First-principles data

Q: What does TM give for tetragonal MgIrCu2 (space group P4/mmm)?
A: The density of states within about 0.2 eV of the Fermi energy is 0.525 states/eV per atom and the mean carrier speed at the Fermi energy is 5.121 10⁵ m/s.

Q: What does PBEsol give for orthorhombic TiAu4Al (space group Cmmm)?
A: The lowest zone-center optical phonon frequency (negative if imaginary) is 28.50 cm⁻¹.

Q: What does TASK give for triclinic Ag2SnGeAs2 (space group P1) (on the lattice of Au2SnGeAs2)?
A: The density of states within about 0.2 eV of the Fermi energy is 0.106 states/eV per atom.

Q: What does RPA@r2SCAN give for tetragonal Ti3NbW2Al2 (space group I4mm)?
A: The energy of mixing ΔE_mix (reference states: Ti2WAl and Nb2WAl, both in space group P4/mmm) is -16.57 meV atom⁻¹.

Experimentally, CoZr (Pm-3m) has a volume of 16.09 Å³/atom (diffraction).
Q: What does r2SCAN give for B2 CoZr (space group Pm-3m) (remark: not the ground state)?
A: The volume is 17 Å3/atom.

In experiments on InAs0.50Sb0.50 (alloy, zinc blende, F-43m), the band gap is 0.11 eV (film, 5 K, magneto-infrared transmission).
Task: estimate the LDA result for tetragonal In2AsSb (space group P-4m2).
Answer: computed band-gap energy 0.0 eV

Q: What does r2SCAN give for BaSrTe2 (space group R-3m) (+3% uniaxial strain along [11-20])?
A: The computed band-gap energy is 2.0 eV.

Task: estimate the PBEsol result for Ga4BP5 (space group I-4m2).
Answer: formation energy from the elements -0.3 eV/atom